Computed values

Crystal  Symmetry  Case  measured  Functional  Remark  Result
ScPtIn2  I4/mmm  (100) surface, 6.7 Å film  -  PBEsol  -  surface formation energy 1.06 J m⁻²
RbMgRhCl6  P312  (11-20) surface, 9.4 Å film  -  HISS  -  E_vac − E_VBM 8.43 eV
chalcopyrite CuInS2  I-42d  -  volume 21.04 Å³/atom (diffraction)  r²SCAN  -  volume 21.2 Å^3/atom
tetragonal Ag3 Ba2 Ga4 Pd1  P-4m2  -  -  r²SCAN+SOC  -  calculated bandgap 0.00 eV
tetragonal Nb1 W8 (100) surface  I4/mmm  19.0 Å slab  -  BEEF-vdW  -  calculated bandgap 0.00 eV
Y3ScIr4  P4/mmm  (110) surface, 9.3 Å film  -  r²SCAN  -  DOS near EF (about ±0.2 eV) 0.695 states/eV per atom
Nb4Co3Ni3Al2  Pm  -  -  LDA  -  DOS near EF (about ±0.4 eV) 1.202 states/eV per atom
monoclinic As4 Ga4 In3 P3  Cm  -  -  SG4  -  calculated energy separation between the highest filled and lowest empty states 0.000 eV
rhombohedral Cd2 S3 Se1 Zn2 (11-20) surface  R3m  6.0 Å slab  -  LDA  -  E_vac − E_VBM 5.93 eV
tetragonal Hf1 Ta1 Te1  P4/nmm  -  -  r²SCAN+SOC  doubtful  DOS near EF (about ±0.4 eV) 0.584 states/eV per atom
cubic Cu1 Mo1 Ti1 Zr1  F-43m  Hf substitutional on Ti, 1 out of 8  -  r²SCAN+rVV10  -  energy of substitution 0.01 eV
trigonal Al2 B3 Ga1 N6  P31m  neutral Ga-on-Al antisite, cell size N_atoms = 36  -  B3LYP  -  calculated widest DOS gap near the Fermi level EF 5.902 eV; calculated energy separation between the highest filled and lowest empty states 5.902 eV
orthorhombic Au1 Ba1  Pnma  Cu substitutional on Au, 1 out of 16  -  r²SCAN  -  unit-cell edge length a 8.419 Å; b lattice parameter 4.943 Å; c-axis lattice parameter 6.435 Å; average distance from the dopant site to its 9 nearest neighbors 3.312 Å; ΔV/V (per-atom volumes) -0.083 %
Ir1 Mo1  -  (110) surface slab, thickness ≈ 10 Å, indexed as {100} in the underlying cubic cell, Rh substituted for the outermost Ir  -  r²SCAN  -  work function φ 4.39 eV
ScNb2Si2  P4/mbm  -  -  r²SCAN+D3(BJ)-ATM  -  DOS near EF (about ±0.2 eV) 0.415 states/eV per atom
trigonal Nb1 Se7 Te1 W3  P3m1  neutral Se monovacancy (site 3 of 7), cell size N_atoms = 48  -  GFN1-xTB (tight binding)  -  DOS near EF (about ±0.4 eV) 0.395 states/eV per atom